Calculated properties

At the MACE-MPA-0 (machine-learned potential) level, orthorhombic Ba₃LaTaAl₃O₁₂ (Amm2, no. 38) shows a polycrystalline shear modulus in the Voigt-Reuss-Hill approximation of 81.93 GPa, a modulus of elasticity (Hill average) of 207.3 GPa, a VRH Poisson's ratio of 0.265, a polycrystalline longitudinal sound velocity of 6.215 km/s, a polycrystalline transverse sound velocity of 3.514 km/s and an elastic Debye temperature θD of 500.4 K.
At the MACE-MPA-0 (machine-learned potential) level, tetragonal sodium lanthanum manganese oxide NaLaMn₂O₆ (P4/mmm, no. 123) (+1.6% [110] uniaxial strain, lateral dimensions fixed) (remark: not the ground state) shows a strain-induced change in total energy of 2.321 meV/atom and a uniaxial stress (+ tensile, − compressive) of 3.963 GPa.
According to PET-MAD-S 1.6 (machine-learned potential), rhombohedral sodium yttrium fluoride NaYF₄ (R3̄m, no. 166) has an elastic constant C44 of 30.80 GPa, a VRH Poisson's ratio of 0.237, a polycrystalline longitudinal sound velocity of 5.323 km/s, a polycrystalline transverse sound velocity of 3.126 km/s and an elastic Debye temperature θD of 430.2 K.
According to LAK, Ti2VS2Se4 (P3m1) (remark: doubtful: it includes the strain energy of another functional's geometry) has an enthalpy of formation of -1.12 eV/atom.
According to GFN1-xTB (tight binding), InGa3O6 (Cm) (-1.6% biaxial strain in the (100) plane) has a strain-induced change in total energy of 2.573 meV/atom and a mean in-plane stress σ∥ (positive = tensile) of -2.117 GPa.
At the PBEsol level, rhombohedral Al₄C₃ (R3̄m, no. 166) (biaxial ε∥ = +1.5%, (112̄0) plane) (remark: without LO-TO splitting) shows a highest phonon wavenumber at q = 0 (without LO–TO splitting) of 820 cm-1. As measured, Al4C3 (R-3m) has a highest zone-centre phonon of 864 cm⁻¹ (the highest of six Raman-active modes, at room temperature, by Raman spectroscopy, on a powder).
According to r²SCAN, orthorhombic Ag-Cd compound Ag₇Cd (Cmmm, no. 65) (biaxial ε∥ = +2%, (010) plane) has a D(E) averaged from about 0.2 eV below to about 0.2 eV above EF of 0.248 states/eV per atom.
At the PBE level, tetragonal ordered Hg₀.₇₅Cd₀.₂₅S₀.₅Te₀.₅ (P4/mmm, no. 123) (in the unit cell of Pb₃CdS₂Te₂) shows an average nearest-neighbor distance of 2.910 Å and an average distance from the Hg site to its 6 nearest neighbors of 3.163 Å.
According to HSE06, InAl3O6 (R-3) (on the lattice of InGa3O6) has a computed VBM–CBM gap of 4.39 eV.
According to PBE, rhombohedral ordered AlP₀.₆As₀.₄ (R3m, no. 160) (in the unit cell of Ga₅P₃As₂) has a computed Eg^dir of 2.216 eV.
At the SevenNet-0 (machine-learned potential) level, tetragonal perovskite BaTiO₃ (biaxial ε∥ = +1.5%, (100) plane) shows a cell volume per atom of 13.8 Å^3/atom. Experiment gives unstrained BaTiO3 (P4mm) a volume of 12.85 Å³/atom (diffraction).
According to PW91, Cs5RbBr6 (P2/m) (-2.4% uniaxial strain along [100]) (remark: doubtful) has a hole conductivity effective mass (directional harmonic mean) of 1.335 m₀.
According to revPBE, NaCaI3 (Pnma) has a conduction-band effective mass of 0.93 m₀.
At the GLLB-SC level, Rb3CuO2 (R-3c) (+2.25% shear strain between [0001] and [11-20]) shows a computed VBM–CBM gap of 4.09 eV.
According to PBEsol+D3, rhombohedral LiSbS₂ (R3̄m, no. 166) ([112̄0] axis strained uniaxially by +1%) has a strain-induced change in total energy of 0.569 meV/atom and a uniaxial stress (+ tensile, − compressive) of 0.916 GPa.
According to r2SCAN+rVV10, monoclinic Zr₈C₃N₅ (C2/m, no. 12) (ordering with C2/m symmetry, 29% of pairs unlike) has an enthalpy of formation of -1.70 eV/atom.
At the revTPSS level, Li2AuSn (F-43m) (-1.2% biaxial strain in the (111) plane) shows a computed VBM–CBM gap of 0.00 eV.
According to PBE, rock salt CsCl ([111] axis strained uniaxially by +1%) has a static dielectric constant κ of 6.5. Experiment gives unstrained CsCl (Pm-3m) a static permittivity of 7.2 (table mostly at 300 K).
At the EAM (force field) level, tetragonal Ni-Ag-Cu compound NiAg₂Cu₄ (I4mm, no. 107) (at 8 GPa) (remark: doubtful: it relaxed to a cell whose proportions differ from the given one's by over 8%) shows a cell volume per atom of 12.7 Å^3/atom.
According to r2SCAN0, CdZnAsBr (R3m) has a computed VBM–CBM gap of 0.74 eV.
At the HSE06@PBE level, monoclinic SnPb₇S₂Se₆ (Pm, no. 6) shows a computed VBM–CBM gap of 0.46 eV.
According to LDA, tetragonal tungsten zirconium oxide WZrO₄ (P4/mmm, no. 123) has a D(E) averaged from about 0.4 eV below to about 0.4 eV above EF of 0.546 states/eV per atom.
At the r2SCAN+D3(BJ) level, 2H-WSSe (P63mc) (-1% biaxial strain in the (0001) plane) shows a minimum optical phonon frequency ω_min at the Γ point (imaginary modes negative) of 24.73 cm-1.
According to PBEsol, monoclinic Pd-Au-Cu-Sn compound PdAu₄Cu₃Sn₄ (C2/m, no. 12) (at 1.5 GPa) has a D(E) averaged from about 0.4 eV below to about 0.4 eV above EF of 0.332 states/eV per atom.